First-principles data

KLiSe in P4/nmm
functional: hybrid DFT (HSE06)
computed least direct gap: 3.56 eV
computed band gap with spin-orbit coupling: 3.41 eV

SnSb₂Te₃ in P3m1
functional: hybrid DFT (HSE06)
computed band gap: 0.00 eV

Re5Co2 in R-3m
functional: DFT (r2SCAN)
volume: 13.9 Å³ per atom

Ga₂Se₅ in C2/m
functional: r2SCAN+D4
net magnetic moment: 0.00 μB per atom

TaPt3 in P63/mmc
functional: DFT (r2SCAN)
volume: 15.6 Å³ per atom
measured: TaPt3 (Pmmn): volume = 15.39 Å³/atom (diffraction)

LiPd in P6̄m2, (112̄2) surface
functional: DFT (r2SCAN)
work function: 3.64 eV

K2NiF4-type Ba₂ZrO₄
functional: r2SCAN+rVV10
formation energy: -3.45 eV per atom

LaPd₃O₄ in Pm3̄n
functional: DFT (r2SCAN)
formation energy: -1.54 eV per atom

InCl3 in Cmcm
functional: DFT (r2SCAN)
net magnetic moment: 0.00 μB per atom

Rh2TaGa in Fm-3m, (211) surface
functional: DFT (r2SCAN)
work function: 4.26 eV

CuBeGaSe₃ in Cm, (010) surface
functional: RPBE
remark: on (010), nearest to Ga and Se
barrier to splitting gaseous H2 in RPBE: 0.93 eV
transition-state energy for splitting H2 in RPBE: 0.93 eV
energy of H2's fragments side by side in RPBE: 0.44 eV

Nb₅GaSb₂ in I4/mcm
functional: DFT (r2SCAN)
density: 8.83 g/cm³
energy above competing phases: 10 meV/atom
cohesive energy: 5.38 eV/atom
states at Fermi level: 0.45 per eV per atom

LiZn2AlSe4 in I-42m
functional: DFT (r2SCAN)
density: 4.37 g/cm³
energy above competing phases: 6 meV/atom
cohesive energy: 3.33 eV/atom

Sr3(BO3)2 in R-3c
functional: an optimally tuned hybrid (PBE-based, with a spin-orbit correction)
computed excess of the least direct gap over the band gap, by the optimally tuned hybrid: 0.03 eV

LiMnW2O8 in C2/c
functional: r2SCAN+U
volume: 10.8 Å³ per atom

Bi₂SeS₂ in R3̄m
functional: G0W0@r2SCAN (with r2SCAN's spin-orbit coupling added)
computed least direct gap by G0W0 with spin-orbit coupling: 0.66 eV
computed excess of the least direct gap over the band gap by G0W0 with spin-orbit coupling: 0.00 eV